DFT-PBE run on t-Te finished: stiffness matrix element C33 = 65.51 GPa, stiffness matrix element C44 = 30.39 GPa, polycrystalline Poisson's ratio ν (Hill average) = 0.213, isotropic aggregate V_P = 2.623 km/s, speed of sound (shear waves, polycrystal) = 1.584 km/s, Debye temperature from elastic constants = 160.0 K; vs experiment: C33 = 70.8 GPa (single crystal), C44 = 32.7 GPa (trigonal, single crystal, 298 K), Poisson's ratio = 0.33 (hexagonal), longitudinal speed of sound = 2610 m/s, transverse speed of sound = 1.41 km/s (polycrystal, 98% dense, ultrasonic pulse-echo), Debye temperature = 153 K (trigonal)
PET-OMat-S (machine-learned potential) run on Ta₂TiSi₆ (C222) finished: enthalpy of formation = -0.49 eV/atom
DFT-PBE run on GeSi₂O₆ (C222), uniaxial strain ∥ [010]: +2% finished: CBM effective mass = 0.54 mₑ
DFT-PBEsol run on distorted inverse spinel LiCuVO₄, (010) biaxial strain, ε = -4.5% finished: largest O–ligand distance in the first coordination shell = 2.011 Å
rSCAN run on PtS₂, 2D sheet, +4.8% in-plane biaxial strain finished: valence band maximum below the vacuum level = 6.59 eV
BLYP run on WMoN₂ (P-6m2), (0001) biaxial strain, ε = +2% finished: average volume per atom = 11.0 Å³ per atom
SevenNet-l3i5+D3(BJ) (machine-learned potential) run on GaAlN₂ (Cm), (001) biaxial strain, ε = -2% finished: strain energy = 9.758 meV atom⁻¹, average in-plane stress (tensile positive) = -7.370 GPa
DFT (LDA) run on BaBiO₂Cl (Cmcm), (001) biaxial strain, ε = +2% finished: strain energy = 4.658 meV atom⁻¹, average in-plane stress (tensile positive) = 1.747 GPa
DFT-HSE06 run on PdPt₃Se₃Te (Pm) finished: computed minimum vertical band gap = 0.338 eV
PBE+D3(BJ) run on 1T-TiSe₂, (0001) biaxial strain, ε = -2.4% finished: DOS near E_F (about ±0.2 eV) = 0.334 states/eV per atom, average band velocity magnitude at E_F = 4.626 10⁵ m/s, strain energy = 10.63 meV atom⁻¹, average in-plane stress (tensile positive) = -3.399 GPa
DFT-PBEsol run on TaMoN₂ (P-3m1) finished: enthalpy of formation = -0.89 eV/atom
GW (G0W0@PBE) run on Ga₅P₄As (I-4) finished: computed E_g = 1.95 eV; vs experiment: GaP0.8As0.2 (alloy, F-43m): band gap = 2.06 eV (polycrystal, indirect, photovoltaic and luminescence)
HSE06@PBE run on LuGa₂AlO₆ (Cm) finished: computed E_g = 4.71 eV
DFT-PBEsol run on Li₆CS (P-6m2), (0001) biaxial strain, ε = +3% (remark: doubtful) finished: average volume per atom = 12.9 Å³ per atom
MACE-MPA-0 (machine-learned potential) run on Sr₃CuFe₂O₆ (P4/mmm), uniaxial strain ∥ [100]: +0.75% finished: strain energy = 0.345 meV atom⁻¹, σ (uniaxial, tension positive) = 1.036 GPa
DFT (LDA) run on PbSnBr₄ (R-3m) finished: average volume per atom = 31.8 Å³ per atom